Hf2ZrS2Se4, sheet, +1% biaxial strain in its plane
functional: HSE06@PBE
calculated VBM–CBM gap: 1.7 eV

AuInTe2 [P-6m2], cell parameters taken from AuGaTe2
functional: PBE+D3(BJ)
remark: doubtful: the cells may differ in a second way, such as a distortion that only some of them made, so their differences needn't come from the stated change
mean nearest-neighbour (NN) spacing: 2.750 Å
average first-shell bond length around the In site: 2.844 Å

hexagonal diamond Si [P63/mmc], +4.5% biaxial strain in the (0001) plane
functional: DFT-LDA
strain energy: 52.73 meV per atom
mean in-plane stress σ∥ (positive = tensile): 8.738 GPa

ordered Ge0.5Si0.5O2 [C2221], (010) in-plane biaxial strain of +0.5%
functional: DFT (PBEsol)
strain energy: 0.127 meV per atom
mean in-plane stress σ∥ (positive = tensile): 0.217 GPa

TiO2 [P6222]
functional: PET-MAD-S 1.6+D3(BJ) (machine-learned potential)
average volume per atom: 20 A^3/atom
expt.: TiO2 (P42/mnm): volume 10.38 Å³/atom (diffraction)

cubic SrTiO3 [Pm-3m]
functional: GW (G0W0@PBE)
calculated VBM–CBM gap: 3.3 eV
expt.: band gap 3.3 eV (perovskite)

HfTi2RuO8 [Pm]
functional: MACE-MPA-0 (machine-learned potential)
remark: without LO-TO splitting
highest Γ-point phonon frequency: 729 cm^-1

Rb2GeS3 [C2/m], +4.5% biaxial strain in the (001) plane
functional: PET-OMat-S (machine-learned potential)
average volume per atom: 35 A^3/atom
expt.: unstrained Rb2GeS3 (C2/m): volume 30.40 Å³/atom (296 K, diffraction)

ordered Sn0.5Ge2.5N4 [Pm]
functional: PET-OMAD-S (machine-learned potential)
B0: 135 GPa

Pb2HgS3 [Immm]
functional: DFT-LDA
remark: without LO-TO splitting
highest Γ-point phonon frequency: 230 cm^-1

CaF2 [P42/mnm], +1.2% biaxial strain in the (001) plane
functional: PW91
average volume per atom: 16 A^3/atom
expt.: unstrained CaF2 (Fm-3m): volume 13.50 Å³/atom (100 K, diffraction)

Ge2BiSbTeSe4 [Cm], -3.6% equibiaxial strain in (100), other strain components zero
functional: DFT (PBE)
mean in-plane stress σ∥ (positive = tensile): -4.064 GPa